Computed values

[DFT (r2SCAN)] ScNbPd14 (P4/mmm): volume per atom = 15.2 Å³/atom
[DFT (r2SCAN)] MgNiPdSn (F-43m): volume per atom = 15.6 Å³/atom
[DFT (r2SCAN)] La2Pt2Zn (P4/mbm): volume per atom = 23.8 Å³/atom
[r2SCAN+U] K2MgNp3O12 (P-1): volume per atom = 17.6 Å³/atom
[DFT (r2SCAN)] CoRh3Pt12 (P4/mmm): volume per atom = 14.8 Å³/atom
[r2SCAN+rVV10] C28H28N2O8 (P-1): volume per atom = 9.3 Å³/atom
[DFT (r2SCAN)] TaW2MnB4 (Pmm2): volume per atom = 10.2 Å³/atom
[DFT (r2SCAN)] BaLa2ZnO5 (I4/mcm): volume per atom = 15.3 Å³/atom; vs measured: volume 15.38 Å³/atom (diffraction)
[DFT (r2SCAN)] ordered Ta0.75Nb0.25 (Cmcm): volume per atom = 18.1 Å³/atom
[DFT (r2SCAN)] ZrNi12Al3 (P4/mmm): volume per atom = 11.4 Å³/atom
[DFT (r2SCAN)] Li2Nb2OsIrGa2 (P-4m2): volume per atom = 14.4 Å³/atom
[r2SCAN+rVV10] CsAuI2 (C2/m): volume per atom = 41.7 Å³/atom